First-principles data

r2SCAN predicts that zirconium tantalum carbide (ZrTa2C) [No. 65] has a hyperbolic bandwidth of 0.00 eV, a C* of 2, a lightness in CIE L*a*b* colour space of 78.4, an a* of -1, a colour coordinate b* of 1 and a minimum plasma energy over polarizations of 3.38 eV.
r²SCAN+U predicts that double perovskite Pr2NiMnO6 has a degree of cancellation of the positive thermal expansivity contribution by negative-γ phonon modes at T = 300 K (Hubbard-corrected r2SCAN) of 0.00 % and an average linear thermal expansion coefficient at 300 K from r2SCAN+U in the full quasi-harmonic approximation of 7.3 ×10⁻⁶ K⁻¹.
r2SCAN predicts that intermetallic Zr2RuGa3 [No. 194] has a cell volume per atom of 17 Å3/atom.
As measured, CdSiP2 (I-42d) has a thermal conductivity of 13.6 W/(m K) (chalcopyrite, single crystal) and a thermal conductivity of 13.6 W/(m K) (295 K). r²SCAN+rVV10 predicts that chalcopyrite CdSiP2 has a κ_L along a at 300 K (BTE, r2SCAN) of 13.15 W/(m K), a κ_L along b at 300 K (r2SCAN, phonon BTE) of 13.15 W/(m K), a c-axis lattice thermal conductivity at 300 K from the Boltzmann transport equation with r2SCAN of 12.14 W/(m K), a phonon mean free path at 50% cumulative lattice thermal conductivity at 300 K (BTE, r2SCAN) of 376.8 nm, a κ_L (avg., isotopically pure, 300 K, r2SCAN-BTE) of 13.19 W/(m K) and a 4ph scattering rate Γ_4ph normalised by the total rate for heat-carrying modes at 300 K (BTE with r2SCAN force constants) of 11.1 %.
HSE06 predicts that double perovskite Cs2NaMoCl6 [Fm-3m] has a heat of formation of -1.8 eV atom⁻¹.
r2SCAN gives Co4MnS8 [F-43m] a cell volume per atom of 16 Å3/atom.
When GaTe (layered, C2/m) is measured, the band gap is 1.66 eV (300 K). HSE06+D3 predicts that gallium telluride (GaTe) [No. 166] has a calculated band gap of 0.5 eV.
r2SCAN predicts that intermetallic Fe7Co [No. 166] has a bulk modulus of 185 GPa.